DFT results

| Formula | Space group | System | Functional | Remark | Volume [Å³/atom] | lab value |
|---|---|---|---|---|---|---|
| Pb | Fm-3m | at 2 GPa | PBEsol | - | 28.9 | Pb (Fm-3m) at ambient pressure: volume = 30.32 Å³/atom (diffraction) |
| In3GaN4 | R-3m | - | PET-OMat-S (machine-learned potential) | - | 12.2 | - |
| macedonite (lead titanate) | - | 5 GPa | PBE | - | 12.5 | PbTiO3 (P4mm) at ambient pressure: volume = 12.67 Å³/atom (158 K, diffraction) |
| TiTaCu2 | Fm-3m | - | EAM (force field) | - | 14.5 | - |
| hexagonal La2O3 | P-3m1 | - | PET-OMAD-S (machine-learned potential) | doubtful: it relaxed to a cell whose proportions differ from the given one's by over 8% | 15.8 | La2O3 (Ia-3): volume = 18.62 Å³/atom (diffraction) |
| rhombohedral germanium telluride | - | (0001) biaxial strain, ε = +0.8% | r2SCAN | - | 28.1 | unstrained GeTe (Fm-3m): volume = 27.16 Å³/atom (diffraction) |
| AlSb (aluminum antimonide) | - | 4 GPa | PET-OMat-S+D3(BJ) (machine-learned potential) | - | 27.3 | AlSb (F-43m) at ambient pressure: volume = 28.86 Å³/atom (diffraction) |
| In3GaP4 | P-4m2 | - | PBEsol | - | 24.0 | - |
| TiNi2Sn | Fm-3m | - | PBEsol | - | 13.8 | volume = 14.11 Å³/atom (diffraction) |
| hcp yttrium | P63/mmc | - | r2SCAN | - | 33.4 | volume = 33.79 Å³/atom (diffraction) |
| hexagonal close-packed lithium | - | ε_[0001] = -1.5%, uniaxial | PET-MAD-S 1.6 (machine-learned potential) | - | 20.9 | unstrained Li (P63/mmc): volume = 21.34 Å³/atom (78 K, diffraction) |
| MgZn2O3 | I4/mmm | - | MS2 | - | 9.6 | - |
| cubic cesium potassium antimonide | - | 1.5 GPa | PET-OMat-S+D3(BJ) (machine-learned potential) | - | 36.1 | - |
| rutile ruthenium dioxide | - | (001) biaxial strain, ε = +1% | MACE-MPA-0 (machine-learned potential) | - | 11.1 | unstrained RuO2 (P42/mnm): volume = 10.46 Å³/atom (diffraction) |
| AuGa2 | Fm-3m | ε_[001] = +1.5%, uniaxial | PBE+D4 | - | 19.0 | unstrained AuGa2 (Fm-3m): volume = 18.57 Å³/atom (diffraction) |
| TiMo | Pm-3m | - | LDA | - | 14.9 | - |
| V3Co | Pm-3n | - | PBEsol | - | 12.1 | - |
| hcp lutetium | - | ε_[0001] = -2%, uniaxial | r2SCAN | - | 28.6 | unstrained Lu (P63/mmc): volume = 29.50 Å³/atom (diffraction) |
| AgAl | I41/amd | - | PBEsol | - | 16.2 | AgAl (R-3m): volume = 17.18 Å³/atom (diffraction) |
| HfRuPdSi2 | I-4m2 | - | PBE | - | 15.6 | - |
| AuCu3-type YPt3 | - | (001) biaxial strain, ε = +2% | r2SCAN | - | 17.5 | unstrained YPt3 (Pm-3m): volume = 16.93 Å³/atom (diffraction) |
| CaMg2As2 | P-3m1 | - | LAK | - | 23.6 | volume = 23.26 Å³/atom (diffraction) |
| antiperovskite La3InN | - | - | rev-vdW-DF2 | - | 27.3 | volume = 26.96 Å³/atom (diffraction) |
| Pb4Te3S | Pm-3m | - | LDA | - | 30.3 | - |
| Ga2PAs | R-3m | - | PBEsol | - | 17.5 | - |
| HfTiB2 | P4/mmm | - | LDA | - | 12.3 | - |
| Sc3AlN4 | I4/mmm | +1% biaxial strain in the (001) plane | MACE-MPA-0 (machine-learned potential) | - | 10.9 | - |
| SrGaSnH | P3m1 | - | PBEsol | - | 21.3 | volume = 22.59 Å³/atom (diffraction) |
| NaCl-type cadmium telluride | - | - | PBEsol | - | 27.0 | CdTe (F-43m): volume = 34.01 Å³/atom (diffraction) |
| Fe (iron) | Fm-3m | - | MACE-MPA-0 (machine-learned potential) | - | 10.3 | Fe (Im-3m): volume = 11.84 Å³/atom (diffraction) |
| NaCl (sodium chloride) | - | (001) biaxial strain, ε = -0.75% | LDA | - | 20.4 | unstrained NaCl (Fm-3m): volume = 22.43 Å³/atom (298 K, diffraction) |
| AlB2-type MgB2 | P6/mmm | at 10 GPa | r2SCAN | - | 9.0 | MgB2 (P6/mmm) at ambient pressure: volume = 9.68 Å³/atom (diffraction) |